When Cs3RbLi2P2 [No. 6] is calculated with PBEsol, the atomic volume is 33.0 Å3/atom. We ran r²SCAN+rVV10 on tin sesquiselenide [No. 166] and found that its atomic volume is 26.0 Å3/atom. We ran LDA on IrRu [No. 51] and found that its atomic volume is 13.4 Å3/atom. When GaGe [No. 36] is calculated with r²SCAN, the atomic volume is 21.3 Å3/atom. We ran revTPSS on wurtzite aluminum nitride [No. 186] ((11-20)-plane biaxial strain: -0.75%) and found that its atomic volume is 10.4 Å3/atom. As measured, unstrained AlN (P63mc) has a volume of 10.43 Å³/atom (diffraction). We ran LDA on NiAlAs [No. 216] and found that its atomic volume is 14.3 Å3/atom. When TiRh2 [No. 194] is calculated with SevenNet-0 (machine-learned potential), the atomic volume is 14.7 Å3/atom. We ran mBEEF on SrSbNO2 [Ima2] and found that its atomic volume is 13.3 Å3/atom. We ran PET-MAD-S 1.6 (machine-learned potential) on WMoSiN [No. 25] and found that its atomic volume is 12.8 Å3/atom. We ran r²SCAN+SOC on β-ZrSi [Cmcm] (-1.2% uniaxial strain along [010]) and found that its atomic volume is 17.5 Å3/atom. Experimentally, unstrained ZrSi (Cmcm) has a volume of 17.49 Å³/atom (diffraction). We ran r²SCAN on Pb4SnS5 [No. 139] and found that its atomic volume is 26.3 Å3/atom. When Tl4InP3S3 [Pmm2] is calculated with r²SCAN, the atomic volume is 28.2 Å3/atom.